Calculations on tetragonal Zn2LaP2 (I4/mmm, No. 139) (at the lattice parameters of LaCu2P2) with DFT (PBEsol) (remark: without LO-TO splitting) yield a highest phonon wavenumber at q = 0 (without LO–TO splitting) of 307 cm⁻¹. Calculations on rhombohedral AlGaN2 (R3m, No. 160) ((10-10) in-plane biaxial strain of +2%) with DFT (r2SCAN) (remark: without LO-TO splitting) yield a highest phonon wavenumber at q = 0 (without LO–TO splitting) of 769 cm⁻¹. Calculations on Sc2Cd (Cmcm) (on the lattice of Sc2Zn) with SOGGA yield a density of states N(E) averaged over approximately EF ± 0.2 eV of 1.097 states/eV per atom. With SG4, we obtain for rhombohedral AuRb2F (R-3m, No. 166) a ΔHf of -1.2 eV per atom. With hybrid DFT (HSE06), we obtain for tetragonal InNaRb2F6 (I4/m, No. 87) a min. optical phonon freq. at Γ (imag. as negative) of 26.93 cm⁻¹. With mBEEF, we obtain for wurtzite CdSe ((10-10) in-plane biaxial strain of -1%) a V/N of 29 Å³ per atom. Measurements on unstrained CdSe (P63mc) find a volume of 28.05 Å³/atom (diffraction). Calculations on triclinic SnAlNaTeSe3 (P1, No. 1) (P = 4 GPa) with HSE12 yield a computed minimum direct band gap of 3.023 eV. Calculations on triclinic Ag2BeGeTe3Se (P1, No. 1) with hybrid DFT (HSE06) yield a computed energy band gap of 1.2 eV. Calculations on orthorhombic ZrO2 (Pca2_1, No. 29) with DFT (r2SCAN) yield a V/N of 11 Å³ per atom. As measured, it has a volume of 11.28 Å³/atom (diffraction). With hybrid DFT (HSE06), we obtain for hexagonal GaSc3C (P6_3/mmc, No. 194) a density of states N(E) averaged over approximately EF ± 0.2 eV of 0.121 states/eV per atom. Calculations on orthorhombic Al4NP2As (Amm2, No. 38) with GFN1-xTB (tight binding) yield a bulk modulus B0 of 71 GPa. Calculations on tetragonal Cu2NiW (P4mm, No. 99) with DFT (r2SCAN) yield a min. optical phonon freq. at Γ (imag. as negative) of 119.4 cm⁻¹.